Simulation summary

Ge₂P₂Te, sheet by PBE+D3 (remark: doubtful: it includes the strain energy of another functional's geometry) -> enthalpy of formation 0.15 eV per atom
InGaAl2AsP2Sb in Pm, 1 + 1 superlattice by DFT (LDA) (remark: doubtful: it includes the strain energy of another functional's geometry) -> enthalpy of formation -0.28 eV per atom
antifluorite dimagnesium silicide by DFT-PBEsol -> enthalpy of formation -0.16 eV per atom [measured: formation enthalpy -67 kJ/mol]
Al₄BaCaPb₂Si₂ in P3m1, (1+1) SL by PBE+D3(BJ) (remark: doubtful: it includes the strain energy of another functional's geometry) -> enthalpy of formation -0.13 eV per atom